{"formula": "YScAlN3", "sg": "P2/c", "case": "at 10 GPa", "xc": "PBEsol", "volume [Å³ per atom]": 10.8}
{"formula": "Fe2Co7Ni", "sg": "P3m1", "case": "+4.5% equibiaxial strain in (0001)", "xc": "MEAM (force field)", "volume [Å³ per atom]": 11.8}
{"formula": "In3NSb2", "sg": "P3m1", "xc": "PBEsol", "volume [Å³ per atom]": 27.6}
{"formula": "Zn4TeSSe2", "sg": "P3m1", "case": "+2% equibiaxial strain in (0001)", "xc": "LDA", "volume [Å³ per atom]": 22.6}
{"formula": "diamond-cubic Ge", "sg": "Fd-3m", "xc": "PBE", "volume [Å³ per atom]": 24.2, "observed": "volume 22.63 Å³/atom (298 K, diffraction)"}
{"formula": "Pb3ZrSn2O9", "sg": "P4/mmm", "xc": "LDA", "volume [Å³ per atom]": 13.5}
{"formula": "Cd8S5Se3", "sg": "Pm", "case": "uniaxial strain ∥ [001]: +0.5%", "xc": "PET-MAD-S 1.6 (machine-learned potential)", "volume [Å³ per atom]": 26.6}
{"formula": "GdCu4Ga4Al4", "sg": "I4/mmm", "xc": "PBE+U", "volume [Å³ per atom]": 15.7}
{"formula": "NaFeO2", "sg": "C2/m", "xc": "PBE", "volume [Å³ per atom]": 10.9, "observed": "NaFeO2 (Pna21): volume 13.60 Å³/atom (diffraction)"}
{"formula": "HgZnS2", "sg": "P3m1", "case": "+3% equibiaxial strain in (11-20)", "xc": "PET-OMat-S (machine-learned potential)", "volume [Å³ per atom]": 24.2}
{"formula": "β-V2N", "sg": "P-31m", "case": "uniaxial strain ∥ [11-20]: +0.5%", "xc": "PET-OMAD-S (machine-learned potential)", "volume [Å³ per atom]": 10.2}
{"formula": "antifluorite Mg2Sn", "sg": "Fm-3m", "case": "at 0.5 GPa", "xc": "PBEsol", "volume [Å³ per atom]": 25.3, "observed": "Mg2Sn (Fm-3m) at ambient pressure: volume 25.80 Å³/atom (diffraction)"}
{"formula": "Ce3HfO8", "sg": "P4/mmm", "case": "under 4.5 GPa", "xc": "PBE", "volume [Å³ per atom]": 12.6}
{"formula": "Cs2Ge2Cl3Br3", "sg": "Cm", "case": "under 2 GPa", "xc": "PBEsol", "volume [Å³ per atom]": 29.1}
{"formula": "BiSb3S6", "sg": "R3m", "xc": "LDA", "volume [Å³ per atom]": 23.3}
{"formula": "CsRbSnI6", "sg": "F-43m", "case": "uniaxial strain ∥ [111]: +2.25%", "xc": "PET-OMAD-S+D3(BJ) (machine-learned potential)", "volume [Å³ per atom]": 39.3}
{"formula": "SnGe3Te4", "sg": "Cm", "case": "+1.2% biaxial strain in the (001) plane", "xc": "MACE-MPA-0 (machine-learned potential)", "volume [Å³ per atom]": 30.1}
{"formula": "alpha-Al2O3", "sg": "R-3c", "xc": "optB88-vdW", "volume [Å³ per atom]": 8.8, "observed": "volume 8.50 Å³/atom (diffraction)"}
{"formula": "Pt2Mo-type VNi2", "case": "-1.5% equibiaxial strain in (100)", "xc": "PET-OMAD-S (machine-learned potential)", "volume [Å³ per atom]": 10.8, "observed": "unstrained VNi2 (Immm): volume 11.57 Å³/atom (diffraction)"}
{"formula": "TiTaN2", "sg": "R-3m", "xc": "MACE-MPA-0 (machine-learned potential)", "volume [Å³ per atom]": 10.1}
{"formula": "B2NP", "sg": "P-6m2", "xc": "r2SCAN+rVV10", "volume [Å³ per atom]": 12.4}
{"formula": "L12 CuPt3", "sg": "Pm-3m", "xc": "MS2", "volume [Å³ per atom]": 14.1}
{"formula": "CsVI3", "sg": "P63/mmc", "case": "no spin", "xc": "PBEsol", "volume [Å³ per atom]": 35.2, "observed": "CsVI3 (P63/mmc): volume 38.72 Å³/atom (diffraction)"}
{"formula": "AsTaF8", "sg": "Cmmm", "case": "under 1.5 GPa", "xc": "PBE+D3(BJ)", "volume [Å³ per atom]": 13.9}
{"formula": "SnSi5C6", "sg": "P3m1", "case": "uniaxial strain ∥ [0001]: +0.8%", "xc": "GFN1-xTB (tight binding)", "volume [Å³ per atom]": 11.7}
{"formula": "ZnPb3", "sg": "Fm-3m", "xc": "MACE-MPA-0 (machine-learned potential)", "volume [Å³ per atom]": 28.9}
{"formula": "cubic SrHfO3", "sg": "Pm-3m", "xc": "PBEsol", "volume [Å³ per atom]": 13.7}
{"formula": "2H-SiGe", "case": "uniaxial strain ∥ [1-100]: +1%", "xc": "PET-MAD-S 1.6 (machine-learned potential)", "volume [Å³ per atom]": 21.5}
{"formula": "GaAlO3", "sg": "Cm", "case": "under 5 GPa", "xc": "PET-OMat-S (machine-learned potential)", "volume [Å³ per atom]": 10.0}
{"formula": "SiGe7", "sg": "Pmm2", "case": "+1% biaxial strain in the (100) plane", "xc": "GFN1-xTB (tight binding)", "volume [Å³ per atom]": 24.3}
{"formula": "VPtTe4", "sg": "P-3m1", "xc": "PET-OMat-S (machine-learned potential)", "volume [Å³ per atom]": 26.5}
{"formula": "MnCoSn2O6", "sg": "R3", "case": "-1.5% biaxial strain in the (0001) plane", "xc": "rigid-ion Morse (force field)", "remark": "not the ground state", "volume [Å³ per atom]": 11.3}